First-principles data

[r²SCAN] rhombohedral BaCa₂(AsO₄)₂ (R3̄): mean atomic volume = 13.5 Å^3/atom
[r²SCAN] orthorhombic Ti₃MoAl₂ (Cmmm): magnetization M = 0.00 μB/atom
[r²SCAN] orthorhombic BaVC (Pmm2): highest magnetic moment on any atom = 0.27 μB, saturation magnetisation μ_0M_s = 0.01 T, spin polarization ratio at the Fermi energy (absolute value) = 7 %, energy of the lowest non-ferromagnetic order relative to the ferromagnetic state = 836 meV per magnetic atom
[r²SCAN] tetragonal YCu₂Si (I4/mmm): formation energy = -0.30 eV atom⁻¹
[r²SCAN] Au3AlO4 (P-1): formation energy = -1.04 eV atom⁻¹
[r2SCAN+rVV10] monoclinic La₃NbS₅ (Cm): magnetization M = 0.00 μB/atom
[vdW-DF-cx] cubic GaSe (gallium selenide) (Pa3̄): mean atomic volume = 22.6 Å^3/atom [experiment: GaSe (P63/mmc): volume 24.13 Å³/atom (diffraction)]
[r²SCAN] monoclinic Sr₃RuSb₃ (C2/m): formation energy = -0.91 eV atom⁻¹
[r²SCAN] hexagonal ScTaN₂ (202̄1) (P6₃/mmc): surface formation energy = 2.51 J/m^2
[r²SCAN] monoclinic La₂MnCd₂P₄ (P2₁/m): theoretical density = 5.21 g/cm3, E_hull (compound itself excluded from the hull) = 11 meV atom⁻¹, energy of cohesion = 3.96 eV atom⁻¹, N(EF) = 0.08 per eV per atom
[HSE06+D3] monoclinic Re(NH₃)₂O(OH)₂·2H₂O (C2): mean atomic volume = 7.3 Å^3/atom
[r²SCAN] Fe3Co4 (R-3): theoretical band gap Eg = 0.00 eV